Computed values

| crystal | space group | case | theory | remark | net magnetization [Bohr magnetons per atom] | experimental value |
|---|---|---|---|---|---|---|
| Na2AuCoO4 | Cm | +1.5% biaxial strain in the (100) plane | HSE12s | - | 0.00 | - |
| PbMnAg$_2$Te$_4$ | I$\bar{4}$2m | constrained to the Ag$_2$HgPbTe$_4$ lattice | HSE06 | - | 0.62 | - |
| Pt$_3$Co | I4/mmm | - | WC | - | 0.67 | Co0.25Pt0.75 (Pm-3m): saturation moment per atom = 0.7 μB |
| Pt$_3$Cr$_2$ | I4/mmm | - | LDA | doubtful | 0.00 | - |
| Nb$_2$CuO$_6$ | P$\bar{1}$ | - | PBEsol | not the ground state | 0.11 | - |
| VLi$_2$I$_3$F | Immm | - | PBEsol+SOC | - | 0.43 | - |
| Eu4SeTe3 | R-3m | - | PBEsol+U | - | 3.50 | - |
| IrCoGe$_2$ | Pmc2$_1$ | constrained to the RuIrGe$_2$ lattice | r2SCAN+rVV10 | - | 0.18 | - |
| FeMnSi$_8$ | Cmmm | - | v2-sregTM | - | 0.09 | - |
| MgLu2IrO6 | R-3 | on the lattice of MgLu2CoO6 | r2SCAN | - | 0.10 | - |
| PtCo$_2$Ti | P4/mmm | under biaxial strain of -0.75% in the (001) plane | PBEsol+SOC | - | 0.44 | - |
| InCdMoF$_6$ | P312 | - | WC | - | 0.33 | - |